crystal  space group  case  method  remark  result  measured
BaTiO3 (BTO)  Amm2  -0.75% uniaxial strain along [001]  rigid-ion Morse (force field)  doubtful  volume per atom 12.8 Å³ per atom  unstrained BaTiO3 (Amm2): volume 12.87 Å³/atom (diffraction)
ZnCd2MgS4  P3m1  -  r2SCAN meta-GGA  -  enthalpy of formation -1.03 eV atom⁻¹  -
Sn2CGe  P-4m2  -  DFT (PBEsol)  without LO-TO splitting  highest-frequency Γ mode without LO–TO splitting 475 1/cm  -
Sb2TaNbS8  -  sheet, -0.5% biaxial strain in its plane  DFT (PBE)  -  average distance from each atom to its closest neighbor 2.497 Å; geometric thickness (center to center of the outermost atoms) 2.914 Å; shortest Ta–neighbor distance in the first coordination shell 2.443 Å; longest Ta bond length in the first coordination shell 2.497 Å  -
V2ErYO8  I-4  +3% biaxial strain in the (001) plane, other dimensions held  MACE-MPA-0+D3(BJ) (machine-learned potential)  -  strain energy per atom 22.98 meV atom⁻¹; mean in-plane stress σ∥ (positive = tensile) 9.538 GPa  -
zinc-blende boron phosphide  -  -  r2SCAN meta-GGA  without LO-TO splitting  highest-frequency Γ mode without LO–TO splitting 818 1/cm  highest zone-centre phonon 794 cm⁻¹ (zinc blende, 300 K, Raman scattering)
ZnMgSiO4  Imma  -  DFT (PBEsol)  -  longest O bond length in the first coordination shell 1.671 Å  -
theta-aluminum oxide  -  -0.8% uniaxial strain along [010]  DFT-LDA  -  lattice constant a 11.75 Å; b lattice parameter 2.876 Å; c-axis lattice parameter 5.600 Å; density 3.689 g/cc; average distance from each atom to its closest neighbor 1.779 Å; shortest O–neighbor distance in the first coordination shell 1.748 Å  Al2O3 (C2/m): a = 11.854, b = 2.904, c = 5.622 Å (neutron powder diffraction, on the paper's own axes); unstrained Al2O3 (θ, C2/m): density 3.56 g/cm³ (293 K)